| Compound | Symmetry | System | Functional | Remark | Result | observed |
|---|---|---|---|---|---|---|
| In$_{3}$Al$_{3}$N$_{5}$P | #156 | on the lattice of Ga3Al3N5P | DFT-PBE | - | mean distance to the closest neighbouring atom 1.974 Å; In-site bond distance averaged over the first neighbor shell 2.064 Å | - |
| CuGaO$_{2}$ (copper(I) gallium oxide) | #99 | - | PBE+D3(BJ) | - | E$_{f}$ -0.74 eV/atom | - |
| ZrSSe | - | two-dimensional crystal, +1.5% biaxial strain in its plane | HSE06@PBE | doubtful | electron affinity 4.55 eV | - |
| AlPt2 | I4/mmm | - | AM05 | - | density of electronic states g(E) within roughly 0.2 eV on either side of the Fermi level 0.366 states/eV per atom | - |
| TiAlCu$_{2}$ | #99 | on the lattice of TiCoCu2 | DFT-PBE | - | density of electronic states g(E) within roughly 0.2 eV on either side of the Fermi level 0.532 states/eV per atom; mean Fermi velocity ⟨v$_{F}$⟩ 3.505 10⁵ m/s | - |
| tetragonal silicon(IV) sulfide | #122 | +1.5% biaxial strain in the (001) plane | PET-OMat-S (machine-learned potential) | - | strain energy 0.697 meV/atom; ⟨σ$_{∥}$⟩ (tension positive) 0.326 GPa | - |
| RhRuZn$_{2}$ | #225 | - | MACE-MPA-0 (machine-learned potential) | - | K$_{0}$ 150 GPa | - |
| Ta$_{4}$CN$_{2}$ | #139 | - | PET-MAD-S 1.6 (machine-learned potential) | - | C44 76.09 GPa; ν$_{H}$ 0.308; polycrystalline P-wave velocity 5.078 km s⁻¹; aggregate shear-wave velocity V$_{S}$ 2.675 km s⁻¹; Debye temperature (elastic) 388.7 K | - |
| MoRu | #187 | +0.8% biaxial strain in the (0001) plane | PET-MAD-S 1.6 (machine-learned potential) | - | minimum optical phonon frequency ω$_{min}$ at the Γ point (imaginary modes negative) 120.4 cm^-1 | - |
| LiScO2 | I41/amd | - | DFT-PBEsol | - | ρ$_{calc}$ 3.468 g/cm^3; mean distance to the closest neighbouring atom 2.096 Å; a-axis lattice constant 4.176 Å; length of lattice vector c 9.214 Å; average of the 6 shortest interatomic distances from the Sc site 2.103 Å | a = 4.182, c = 9.318 Å (powder) |
| Bi$_{5}$Sb$_{3}$Se$_{12}$ | #6 | +1.8% shear strain between [100] and [010] | PBE+D3(BJ) | doubtful: the k-points may have missed a band edge, or a crossing of bands | theoretical energy gap 0.83 eV | - |
| InSbSTe$_{2}$ | #160 | - | r²SCAN+rVV10 | - | mean atomic volume 29.1 Å3/atom | - |
| AuAg$_{9}$In$_{2}$ | #65 | -1.6% uniaxial strain along [100] | DFT (r2SCAN) | doubtful | strain energy 1.999 meV/atom | - |
| Nb$_{2}$Si$_{2}$CGe$_{3}$ | #35 | - | DFT-PBE | - | mean atomic volume 17.1 Å3/atom | - |
| Li2PbGeTe4 | I-4 | - | DFT-PBEsol | - | E$_{f}$ -0.36 eV/atom | - |
| CsCrS$_{2}$ | #166 | - | DFT-PBEsol | without LO-TO splitting | highest Γ-point phonon frequency 306 cm^-1 | - |
| InGa$_{2}$N$_{3}$ | #36 | - | HSE06@PBE | - | theoretical lowest direct band-gap energy E$_{dir}$ 1.975 eV | - |
| rhombohedral MgNiFe4O8 | R3m | pressurized to 3 GPa | DFT-PBE | - | theoretical energy gap 0.00 eV | MgNiFe4O8 (alloy, Fd-3m): band gap 1.92 eV (nanostructure, UV-visible spectroscopy) |
| VOTe | #65 | on the lattice of TaOTe | DFT-PBE | - | mean distance to the closest neighbouring atom 2.294 Å; V-site bond distance averaged over the first neighbor shell 2.106 Å | - |
| monoclinic zirconium(IV) oxide | #14 | +1.2% uniaxial strain along [100] | DFT (LDA) | - | theoretical energy gap 3.44 eV | unstrained ZrO2 (P21/c): band gap 5.5 eV |
| Ti$_{4}$CoGe$_{7}$ | #119 | - | DFT-PBE | - | a-axis lattice constant 3.679 Å; length of lattice vector c 27.97 Å | - |
| Li$_{6}$Hf$_{2}$O$_{7}$ | #15 | -1.5% biaxial strain in the (001) plane | PET-OMat-S (machine-learned potential) | - | strain energy 4.112 meV/atom; ⟨σ$_{∥}$⟩ (tension positive) -4.296 GPa | - |
| ZrTiS2Se2 | P3m1 | -4.5% biaxial strain in the (0001) plane | optB88-vdW | - | mean atomic volume 21.4 Å3/atom | - |
| Ga$_{2}$Ge$_{4}$O$_{11}$ | #2 | on the lattice of In2Ge4O11 | PBE0@PBE | - | theoretical lowest direct band-gap energy E$_{dir}$ 4.211 eV | - |
| BaPbPI | #25 | - | DFT (LDA) | doubtful: it includes the strain energy of another functional's geometry | E$_{f}$ -0.64 eV/atom | - |
| ordered AlAs$_{0.5}$Sb$_{0.5}$ | #160 | +4.5% shear strain between [1-100] and [0001] | DFT (LDA) | - | strain energy 4.676 meV/atom; tangential stress 1.284 GPa | - |
| ordered Ge$_{0.5}$Sn$_{0.5}$O | #129 | at 2 GPa | rev-vdW-DF2 | - | volume change -5.065 % | - |
| TaN (tantalum(III) nitride) | #225 | on the lattice of ZrN | DFT-PBEsol | - | density of electronic states g(E) within roughly 0.2 eV on either side of the Fermi level 0.488 states/eV per atom; shear modulus (VRH average) 77.42 GPa; aggregate Young's modulus Y (VRH) 206.0 GPa; C11 406.3 GPa; C12 100.9 GPa; C44 47.31 GPa | unstrained TaN (hcp): Young's modulus 575.6 GPa |
| Cr$_{2}$SbTe | #187 | -1.2% biaxial strain in the (0001) plane | DFT (r2SCAN) | - | density of electronic states g(E) within roughly 0.2 eV on either side of the Fermi level 0.295 states/eV per atom; mean Fermi velocity ⟨v$_{F}$⟩ 4.427 10⁵ m/s; spin polarization near the Fermi level 93.19 %; largest on-site spin moment 3.654 μB; strain energy 2.446 meV/atom; ⟨σ$_{∥}$⟩ (tension positive) -1.465 GPa | - |
| Pd$_{3}$Au$_{3}$Ge$_{2}$ | #166 | at 4 GPa | DFT (r2SCAN) | - | mean atomic volume 16.1 Å3/atom | - |
| V2MnRu | P4/mmm | on the lattice of V2MnCo | DFT-PBEsol | - | density of electronic states g(E) within roughly 0.2 eV on either side of the Fermi level 0.716 states/eV per atom; mean Fermi velocity ⟨v$_{F}$⟩ 3.348 10⁵ m/s | - |
| ordered In$_{0.75}$Ga$_{0.25}$Te$_{0.25}$Se$_{0.75}$ | #156 | - | PET-OMat-S+D3(BJ) (machine-learned potential) | - | E$_{f}$ -0.44 eV/atom | - |